## Pb2BO3Br [No. 150]
r2SCAN results
remark: without LO-TO splitting
ω_max(Γ): 1202 cm⁻¹

## HgZnSSe [No. 160], -1.5% isotropic strain within the (0001) plane
r2SCANh results
computed band gap: 0.6 eV

## IrNiCu [No. 156]
optB88-vdW results
E_form: 0.1 eV atom⁻¹

## In3AlP3Sb [No. 160], strained +3.38% in shear between [0001] and [11-20]
r2SCAN results
remark: without LO-TO splitting
ω_max(Γ): 350 cm⁻¹

## Ir4Bi3SbP4 [No. 1]
PBEsol results
polycrystalline transverse sound velocity: 2.735 km s⁻¹
elastic Debye temperature θD: 337.4 K

## MgGaBi [No. 216]
PET-OMat-S (machine-learned potential) results
E_form: -0.1 eV atom⁻¹

## carbon dioxide [No. 5], -3% isotropic strain within the (001) plane
DD-r2SCANH results
computed band gap: 12.5 eV

## Sc2Sb [No. 129]
r2SCAN results
cell volume per atom: 23 Å3/atom
expt.: volume = 23.09 Å³/atom (293 K, diffraction)

## TiRuCoGa [No. 216], at 8 GPa
SevenNet-0 (machine-learned potential) results
remark: without LO-TO splitting
ω_max(Γ): 202 cm⁻¹

## aluminium niobate [No. 13], -2% isotropic strain within the (100) plane
PBEsol results
elastic strain energy: 6.609 meV per atom
average of the two in-plane principal stresses (tension taken as positive): -5.074 GPa

## Li2Mg2AlGaO6 [C2]
HSE06 results
computed band gap: 6.0 eV

## CsYTe2 [No. 160], in the unit cell of CsBiTe2
vdW-DF3-opt1 results
computed minimum direct energy gap: 1.822 eV